{"formula": "BaTiO3", "sg": "Pm-3m", "case": "on the lattice of PbTiO3", "expt.": "unstrained BaTiO3 (Pm-3m): band gap 3.41 eV (thermal gap from high-temperature equilibrium conductivity (above 600 C), conductivity minimum vs PO2)", "xc": "r2SCAN0", "calculated bandgap [eV]": 4.3}
{"formula": "SnReS4", "sg": "Imma, No. 74", "xc": "r²SCAN", "calculated bandgap [eV]": 0.0}
{"formula": "Zr2Ti2NbN5", "sg": "C2/m", "case": "-1% biaxial strain in the (001) plane", "xc": "r²SCAN", "calculated bandgap [eV]": 0.0}
{"formula": "MgSnO2", "sg": "P4mm, No. 99", "xc": "r2SCAN+rVV10", "calculated bandgap [eV]": 1.7}
{"formula": "LuVS4", "sg": "I41/amd, No. 141", "xc": "HSE06", "calculated bandgap [eV]": 1.4}
{"formula": "GeP2Te4", "sg": "I-4m2, No. 119", "xc": "PBE", "calculated bandgap [eV]": 0.0}
{"formula": "Ga4Se3S", "sg": "P3m1, No. 156", "xc": "GW (G0W0@PBE)", "calculated bandgap [eV]": 1.8}
{"formula": "Ge2SSe", "sg": "Pmn21, No. 31", "case": "at 1.5 GPa", "expt.": "Ge2SSe (alloy, Pnma) at ambient pressure: band gap 1.38 eV (polarised absorption and photoreflectance)", "xc": "PBE+rVV10L", "calculated bandgap [eV]": 0.8}
{"formula": "HfZr3C4", "sg": "C2/m, No. 12", "xc": "PBEsol", "calculated bandgap [eV]": 0.0}
{"formula": "InGaAs2", "sg": "R3m", "case": "-4.5% biaxial strain in the (0001) plane", "expt.": "Ga0.5In0.5As (alloy, F-43m): band gap 0.72 eV (polycrystal, 300 K, direct, n = 5e16 to 2.5e18 cm-3, photoconductivity)", "xc": "WC", "calculated bandgap [eV]": 0.0}
{"formula": "In2Ga", "sg": "Fmmm, No. 69", "case": "Fmm2 order", "xc": "LAK", "calculated bandgap [eV]": 0.0}
{"formula": "paraelectric lithium niobate", "sg": "R-3c, No. 167", "case": "+0.5% biaxial strain in the (0001) plane", "expt.": "unstrained LiNbO3 (R3c): band gap 4.0 eV (approximate)", "xc": "HSE06@PBE", "calculated bandgap [eV]": 4.4}